DFT results

Formula	Symmetry	Case	Functional	Remark	Result	experimental value
Cd4ZnSe5	R3m, no. 160	-	r2SCAN	-	lowest zone-center optical phonon frequency (negative if imaginary) 24.63 cm^-1; κ_l,avg (300 K) 4.835 W/m-K; phonon thermal conductivity κ_ph in the plane normal to c at 300 K 4.866 W/m-K; direction-averaged lattice contribution to the thermal conductivity at 300 K with every element isotopically pure 4.931 W/m-K	-
Bi3Au4Ca4As	Imm2, no. 44	-	optB88-vdW	-	formation energy per atom -0.7 eV/atom	-
ZnAu2TiLa	I-4m2, no. 119	-	SevenNet-l3i5 (machine-learned potential)	-	formation energy per atom -0.5 eV/atom	-
YSr3Si4	Cm, no. 8	-	LDA	-	density of states within about 0.4 eV of the Fermi energy 0.541 states/eV per atom; mixing energy relative to YSi and SrSi in the Cmcm structure 68.28 meV per atom	-
ZrHf2S3Te3	P3m1, no. 156	-	rVV10	-	cell volume per atom 27 A^3/atom	-
Zr2Co2Cu	Immm	-	HSE06	-	lowest zone-center optical phonon frequency (negative if imaginary) 140.9 cm^-1	-
Be2CdSSe2	Cmc21	-	r2SCAN	without LO-TO splitting	maximum zone-center phonon frequency (no LO-TO splitting) 525 cm^-1	-
AuRbF6	R-3m, no. 166	-	TPSS	-	computed band gap 2.6 eV	-
ZrTiGe	Pmm2, no. 25	-	r2SCAN	-	electrical resistivity at 300 K 54 uOhm cm	-
SnGe	F-43m, no. 216	-1.5% isotropic strain within the (110) plane	r2SCAN	-	density of states within about 0.2 eV of the Fermi energy 0.014 states/eV per atom; ΔE vs. the undeformed cell 5.338 meV per atom; ⟨σ_∥⟩ (tension positive) -1.901 GPa	-
zinc indium selenide	P-42m, no. 111	-1% isotropic strain within the (001) plane	PET-OMat-S (machine-learned potential)	-	lowest zone-center optical phonon frequency (negative if imaginary) 53.64 cm^-1	-
Ca4BaTe5	C2/m, no. 12	-	HSE06	-	computed lowest direct bandgap 2.743 eV	-
cadmium metavanadate	C2/m, no. 12	using the ZnV2O6 cell parameters	HSE06	-	computed lowest direct bandgap 3.954 eV	-
La4Se3SPo2	Cm, no. 8	-	HSE06	-	computed band gap 2.2 eV	-
Nb4Ti	C2/m, no. 12	-	HSEsol	-	cell volume per atom 17 A^3/atom	-
ZnCuPt2	Pmm2, no. 25	-	rMS-RPBEl	-	formation energy per atom -0.3 eV/atom	-
ScPOTeSe2	P1	-	PBEsol	-	formation energy per atom -1.0 eV/atom	-
AlGa4Ba4Si3	I-42m, no. 121	-	PBEsol	-	bulk modulus B_0 28 GPa	-
MnRb2GeS4	I-42m, no. 121	-	Hartree-Fock	-	largest local spin magnetic moment μ_spin 4.811 Bohr magnetons	-
MoPt3Se2Te6	P3m1, no. 156	-	SCAN+rVV10	-	density of states within about 0.4 eV of the Fermi energy 0.426 states/eV per atom	-
CaCdAl8O14	C2	+0.75% uniaxial strain along [010]	r2SCAN	-	cell parameter a 12.69 Å; cell parameter along the b axis 8.937 Å; unit-cell parameter c 5.417 Å; ρ 3.327 g/cc; average distance from each atom to its closest neighbor 1.795 Å; shortest O–neighbor distance in the first coordination shell 1.729 Å	-
Rh5W3	Amm2, no. 38	-	PET-MAD-S 1.6 (machine-learned potential)	-	lowest zone-center optical phonon frequency (negative if imaginary) 88.46 cm^-1	-
BiTlMgCl6	P312, no. 149	-	rVV10+SOC	doubtful: it relaxed to a cell whose proportions differ from the given one's by over 8%	computed lowest direct bandgap 2.463 eV	-
HgK2SiSSe3	Cm, no. 8	-	PBEsol	without LO-TO splitting	maximum zone-center phonon frequency (no LO-TO splitting) 486 cm^-1	-
Pb5SrTe6	C2/m, no. 12	+4.5% isotropic strain within the (010) plane	PET-MAD-S 1.6 (machine-learned potential)	-	ΔE vs. the undeformed cell 28.65 meV per atom; ⟨σ_∥⟩ (tension positive) 2.685 GPa	-
2H-silicon carbide	-	+1.2% [1-100] uniaxial strain	GFN1-xTB (tight binding)	-	computed lowest direct bandgap 4.195 eV	unstrained SiC (cubic, F-43m): smallest direct gap = 6.0 eV (300 K)
Zn2Mg2S3Te	P3m1, no. 156	-	LDA	-	bulk modulus B_0 62 GPa	-
AlInCu6	P-6m2, no. 187	-	r2SCAN+D4	-	cell volume per atom 13 A^3/atom	-
Al6CuRh	P4/mmm, no. 123	-	PBEsol	-	bulk modulus B_0 123 GPa	-
Sn5Ge4Si	Imm2, no. 44	-	GFN1-xTB (tight binding)	-	Hill shear modulus 20.18 GPa; Hill-averaged Young's modulus 54.88 GPa; VRH Poisson's ratio 0.360; calculated Vickers hardness (empirical relation) 3.047 GPa; longitudinal wave speed c_L in a polycrystal 4.133 km s⁻¹; transverse sound velocity v_t of the polycrystalline aggregate 1.935 km s⁻¹	-
Si3CO8	C2, no. 5	-	PBEsol	-	static dielectric constant κ 5	-
NaErO2	I41/amd	-	PBEsol	-	cell volume per atom 13 A^3/atom	NaErO2 (C2/c): volume = 13.45 Å³/atom (diffraction)